First-principles data

compound  space group  system  experiment  theory  V/N [A^3/atom]
NTi  -  -  volume 9.49 Å³/atom (diffraction)  DFT-r2SCAN  9.5
Hf2Au  I4/mmm  -  volume 20.19 Å³/atom (diffraction)  DFT-PBE  20.7
B3 OZn  -  at p = 12 GPa  OZn (P63mc) at ambient pressure: volume 11.80 Å³/atom (diffraction)  rigid-ion Morse (force field)  10.9
AsGa  -  biaxially strained by -1.5% in the (111) plane  unstrained AsGa (F-43m): volume 22.59 Å³/atom (diffraction)  GFN1-xTB (tight binding)  23.6